{"formula": "Fe2La2O3S2", "sg": "I4/mmm", "case": "+2.4% [110] uniaxial strain", "xc": "r2SCAN meta-GGA", "volume [Å³ per atom]": 16.3}
{"formula": "Xe", "sg": "P63/mmc", "case": "biaxial ε_∥ = -2.4%, (0001) plane", "xc": "DFT-LDA", "volume [Å³ per atom]": 47.5}
{"formula": "sodium iron tin selenide (Na2FeSnSe4)", "sg": "I-4", "xc": "GGA-PBEsol", "remark": "not the ground state", "volume [Å³ per atom]": 28.1}
{"formula": "Pb2SeTe", "sg": "Pmn21", "xc": "rev-vdW-DF2", "volume [Å³ per atom]": 32.1}
{"formula": "AgAuB2O4", "sg": "C2", "xc": "r²SCAN+D3(BJ)", "volume [Å³ per atom]": 12.5}
{"formula": "InB4P3Sb2", "sg": "R3m", "xc": "r²SCAN+rVV10", "volume [Å³ per atom]": 16.7}
{"formula": "calcium silver zinc silicide (CaAgZnSi2)", "sg": "I-4m2", "xc": "HISS", "volume [Å³ per atom]": 18.5}
{"formula": "NaAg3HfTe4", "sg": "P-43m", "xc": "MACE-MPA-0 (machine-learned potential)", "volume [Å³ per atom]": 33.7}
{"formula": "CsVCl6", "sg": "C2/m", "xc": "MS-B86bl", "remark": "doubtful: it relaxed to a cell whose proportions differ from the given one's by over 8%", "volume [Å³ per atom]": 40.7}
{"formula": "AsS", "sg": "C2/c", "xc": "DFT-LDA", "volume [Å³ per atom]": 21.6, "measured": "volume 25.36 Å³/atom (diffraction)"}
{"formula": "barium yttrium silver selenide (BaYAgSe3)", "sg": "Cmcm", "xc": "MACE-MPA-0 (machine-learned potential)", "volume [Å³ per atom]": 27.6, "measured": "volume 26.36 Å³/atom (diffraction)"}
{"formula": "Ni-Sn compound NiSn", "sg": "C2/m", "xc": "HISS", "volume [Å³ per atom]": 16.0, "measured": "NiSn (P63/mmc): volume 18.18 Å³/atom (diffraction)"}
{"formula": "C2N2S3", "sg": "Pnma", "xc": "r²SCAN+D3(BJ)", "remark": "doubtful: it relaxed to a cell whose proportions differ from the given one's by over 8%", "volume [Å³ per atom]": 18.8, "measured": "volume 19.37 Å³/atom (diffraction)"}
{"formula": "MnOPSi", "sg": "Pmc21", "xc": "r2SCAN meta-GGA", "volume [Å³ per atom]": 16.2}
{"formula": "Cu2SnTe3", "sg": "Cm", "case": "Cm order", "xc": "PET-OMat-S (machine-learned potential)", "volume [Å³ per atom]": 29.5}
{"formula": "FeRh2Pt3", "sg": "P3m1", "xc": "GGA-PBEsol", "volume [Å³ per atom]": 14.0}
{"formula": "BaSrRu2O6", "sg": "P63/mmc", "case": "at 4 GPa", "xc": "PET-OMAD-S (machine-learned potential)", "volume [Å³ per atom]": 12.5}
{"formula": "ordered Sr0.5Ca0.5O", "sg": "P-3m1", "case": "P-3m1-ordered, unlike-pair fraction 12%", "xc": "rigid-ion Morse (force field)", "volume [Å³ per atom]": 15.3}
{"formula": "CdK2SiTe4", "sg": "I-42m", "case": "biaxial ε_∥ = +3%, (110) plane", "xc": "GGA-PBEsol", "volume [Å³ per atom]": 33.2}
{"formula": "lanthanum nickel aluminum silicide (La2Ni4Al3Si)", "sg": "P-4m2", "xc": "GGA-PBEsol", "volume [Å³ per atom]": 16.8}
{"formula": "B3Ga4P7", "sg": "R3", "xc": "HSE06 hybrid DFT", "volume [Å³ per atom]": 16.1}
{"formula": "ordered Mg0.5Zn0.5O", "sg": "Cm", "xc": "rigid-ion Morse (force field)", "volume [Å³ per atom]": 11.8}
{"formula": "AsTe2", "sg": "C2/m", "xc": "rev-vdW-DF2", "volume [Å³ per atom]": 30.6}
{"formula": "Ti2Ag5", "sg": "R-3m", "case": "at 12 GPa", "xc": "PET-OMat-S (machine-learned potential)", "volume [Å³ per atom]": 16.0}
{"formula": "Ti-Ga compound Ti5Ga", "sg": "Cmmm", "xc": "GGA-PBEsol", "volume [Å³ per atom]": 16.1}
{"formula": "TlLiIrCl6", "sg": "P312", "xc": "r2SCAN meta-GGA", "volume [Å³ per atom]": 24.8}
{"formula": "chromium manganese selenide (Cr3MnSe8)", "sg": "R-3m", "case": "biaxial ε_∥ = -1.5%, (0001) plane", "xc": "rev-vdW-DF2", "volume [Å³ per atom]": 20.3}
{"formula": "CO2", "sg": "Pbcn", "xc": "DFT-LDA", "volume [Å³ per atom]": 12.6, "measured": "CO2 (Pa-3): volume 14.82 Å³/atom (150 K, diffraction)"}
{"formula": "spinel Ge2N4Si", "case": "biaxial ε_∥ = -2.25%, (001) plane", "xc": "GGA-PBEsol", "volume [Å³ per atom]": 9.1}
{"formula": "hexagonal close-packed Ru", "xc": "DFT-LDA", "volume [Å³ per atom]": 13.1, "measured": "volume 13.55 Å³/atom (diffraction)"}
{"formula": "RbK4CuBi2", "sg": "R-3m", "xc": "AM05", "volume [Å³ per atom]": 38.5}
{"formula": "ordered Hf0.5Zr0.5S", "sg": "Pmma", "xc": "SevenNet-l3i5 (machine-learned potential)", "volume [Å³ per atom]": 17.5}